Computed values

HSE06+D3(BJ) gives In$_{3}$Te$_{4}$ (R$\bar{3}$m) a cell volume per atom of 29.0 Å³/atom.

DFT-LDA gives PtSnZrSe$_{6}$ (P3m1) (+2% biaxial strain in the (0001) plane) a cell volume per atom of 23.0 Å³/atom.

r2SCAN meta-GGA gives Ni$_{4}$RuCo$_{3}$Si$_{4}$ (P$\bar{1}$) (-1% biaxial strain in the (100) plane) a cell volume per atom of 10.8 Å³/atom.

r2SCAN-L predicts that ordered In$_{0.25}$Ga$_{0.75}$As$_{0.25}$Sb$_{0.75}$ (P3m1) has a cell volume per atom of 29.1 Å³/atom.

DFT-LDA gives SnLiNaF$_{6}$ (P312) a cell volume per atom of 11.4 Å³/atom.

r2SCAN+D3(BJ) gives C10H8 (P21/c) a cell volume per atom of 9.2 Å³/atom. In the lab, it shows a volume of 10.22 Å³/atom (173 K, diffraction).

SevenNet-0 (machine-learned potential) gives In$_{2}$Se (P6$_{3}$/mmc) a cell volume per atom of 27.9 Å³/atom.

SevenNet-l3i5 (machine-learned potential) gives ordered Hf$_{1.5}$Zr$_{0.5}$C (Pm) (-1% uniaxial strain along [010]) a cell volume per atom of 17.1 Å³/atom.

GGA-PBEsol predicts that NiPtCo$_{4}$Fe$_{4}$ (Amm2) (at 15 GPa) has a cell volume per atom of 10.5 Å³/atom.

MACE-MPA-0 (machine-learned potential) predicts that SrHOCl (P6$_{3}$mc) (+2.25% biaxial strain in the (11-20) plane) has a cell volume per atom of 19.9 Å³/atom.

r2SCAN meta-GGA gives Al$_{6}$RuCo$_{5}$ (Cmmm) a cell volume per atom of 11.6 Å³/atom.

OFR2 gives Nb$_{3}$B$_{4}$ (Immm) a cell volume per atom of 10.4 Å³/atom. Experiment gives Nb3B4 (Immm) a volume of 10.97 Å³/atom (diffraction).

GGA-PBEsol predicts that Ga$_{3}$InN$_{3}$As (R3m) has a cell volume per atom of 14.7 Å³/atom.

r2SCAN meta-GGA gives SrZn3Ga (I4mm) (+1.5% biaxial strain in the (110) plane) a cell volume per atom of 20.4 Å³/atom.

r2SCAN meta-GGA gives α-cristobalite GeO$_{2}$ (P4$_{1}$2$_{1}$2) a cell volume per atom of 14.7 Å³/atom. Experimentally, GeO2 (P42/mnm) has a volume of 9.26 Å³/atom (diffraction).

MACE-MPA-0 (machine-learned potential) predicts that CuPtBa$_{2}$Sb$_{2}$ (P$\bar{6}$m2) (+1.5% biaxial strain in the (0001) plane) has a cell volume per atom of 30.4 Å³/atom.